First-principles data

According to LDA, CaBi2S4 (R-3m) (remark: without LO-TO splitting) has a highest phonon wavenumber at q = 0 (without LO–TO splitting) of 278 1/cm.

According to PBEsol, Ba<sub>2</sub>O<sub>6</sub>P<sub>2</sub>Sr (C2/m) (remark: without LO-TO splitting) has a highest phonon wavenumber at q = 0 (without LO–TO splitting) of 896 1/cm.

According to HSE06, ordered CdSe<sub>0.2</sub>Te<sub>0.8</sub> (R3m) (remark: without LO-TO splitting) has a highest phonon wavenumber at q = 0 (without LO–TO splitting) of 183 1/cm.

According to optB88-vdW, AuNb (P4/nmm) (remark: without LO-TO splitting) has a highest phonon wavenumber at q = 0 (without LO–TO splitting) of 231 1/cm.

According to PET-OMAD-S (machine-learned potential), CN<sub>2</sub>Ti<sub>2</sub>V (Imm2) (remark: without LO-TO splitting) has a highest phonon wavenumber at q = 0 (without LO–TO splitting) of 692 1/cm.

At the r2SCAN level, MgHg7SSe7 (P3m1) (remark: without LO-TO splitting) shows a highest phonon wavenumber at q = 0 (without LO–TO splitting) of 289 1/cm.

According to PBEsol, ordered Hg<sub>0.6</sub>Zn<sub>0.4</sub>Te (I-4m2) (remark: without LO-TO splitting) has a highest phonon wavenumber at q = 0 (without LO–TO splitting) of 179 1/cm.

According to MACE-MPA-0 (machine-learned potential), InNZr<sub>2</sub> (R-3m) (fixed Ti<sub>2</sub>InN cell) (remark: without LO-TO splitting) has a highest phonon wavenumber at q = 0 (without LO–TO splitting) of 597 1/cm.

At the optPBE-vdW level, SSeZr (P2<sub>1</sub>/m) (-0.75% (100) biaxial strain) (remark: without LO-TO splitting) shows a highest phonon wavenumber at q = 0 (without LO–TO splitting) of 307 1/cm.

According to PBEsol, ordered Mg<sub>0.5</sub>Hg<sub>0.5</sub>S (R3m) (at p = 4 GPa) (remark: without LO-TO splitting) has a highest phonon wavenumber at q = 0 (without LO–TO splitting) of 369 1/cm.

Experimentally, CuS (hexagonal, P63/mmc) has a highest zone-centre phonon of 474 cm⁻¹ (film, Raman spectroscopy). At the MACE-MPA-0 (machine-learned potential) level, CuS (P6<sub>3</sub>mc) (remark: without LO-TO splitting) shows a highest phonon wavenumber at q = 0 (without LO–TO splitting) of 302 1/cm.

At the r2SCAN level, Pd<sub>2</sub>PtZr (P4/mmm) (remark: without LO-TO splitting) shows a highest phonon wavenumber at q = 0 (without LO–TO splitting) of 193 1/cm.

At the HSE06 level, AlGeLa<sub>2</sub> (Amm2) (remark: without LO-TO splitting) shows a highest phonon wavenumber at q = 0 (without LO–TO splitting) of 275 1/cm.

At the GFN1-xTB (tight binding) level, SSe<sub>5</sub>Ti<sub>3</sub> (P3m1) (remark: doubtful: it relaxed to a cell whose proportions differ from the given one's by over 8%; without LO-TO splitting) shows a highest phonon wavenumber at q = 0 (without LO–TO splitting) of 275 1/cm.

In the lab, unstrained CuLaO2 (3-layer polytype, R-3m) shows a highest zone-centre phonon of 652 cm⁻¹ (powder, Raman). According to PBEsol+U, delafossite CuLaO<sub>2</sub> (R-3m) (-2.4% (0001) biaxial strain) (remark: without LO-TO splitting) has a highest phonon wavenumber at q = 0 (without LO–TO splitting) of 641 1/cm.

According to r2SCAN, ordered Mg<sub>0.25</sub>Cd<sub>0.5</sub>Hg<sub>0.25</sub>S (Pm) (+2.4% [001] uniaxial strain) (remark: without LO-TO splitting) has a highest phonon wavenumber at q = 0 (without LO–TO splitting) of 332 1/cm.

At the PBEsol level, AuGaV<sub>4</sub> (Cmmm) (remark: without LO-TO splitting) shows a highest phonon wavenumber at q = 0 (without LO–TO splitting) of 277 1/cm.

According to r2SCAN, MgAu2ZnIn (P3m1) (remark: without LO-TO splitting) has a highest phonon wavenumber at q = 0 (without LO–TO splitting) of 266 1/cm.

According to r2SCAN, Bi<sub>3</sub>O<sub>4</sub>Se<sub>2</sub>Y (Amm2) (-1% (001) biaxial strain) (remark: without LO-TO splitting) has a highest phonon wavenumber at q = 0 (without LO–TO splitting) of 534 1/cm.

At the MACE-MPA-0 (machine-learned potential) level, Ag2ZnGeTe4 (I-4) (+1.2% shear strain between [100] and [001]) (remark: without LO-TO splitting) shows a highest phonon wavenumber at q = 0 (without LO–TO splitting) of 183 1/cm.

According to PBEsol, AgTi<sub>2</sub> (I4/mmm) (+1% [100] uniaxial strain) (remark: without LO-TO splitting) has a highest phonon wavenumber at q = 0 (without LO–TO splitting) of 298 1/cm.

According to PET-OMat-S (machine-learned potential), BaLa3Pd (I4mm) (remark: without LO-TO splitting) has a highest phonon wavenumber at q = 0 (without LO–TO splitting) of 127 1/cm.

According to PBEsol, AsCdGaSe (R3m) (remark: without LO-TO splitting) has a highest phonon wavenumber at q = 0 (without LO–TO splitting) of 245 1/cm.

In the lab, unstrained CaF2 (fluorite, Fm-3m) shows a highest zone-centre phonon of 320 cm⁻¹ (Raman spectroscopy). At the SevenNet-l3i5 (machine-learned potential) level, fluorite CaF<sub>2</sub> (+1.12% shear deformation between [110] and [001]) (remark: without LO-TO splitting) shows a highest phonon wavenumber at q = 0 (without LO–TO splitting) of 303 1/cm.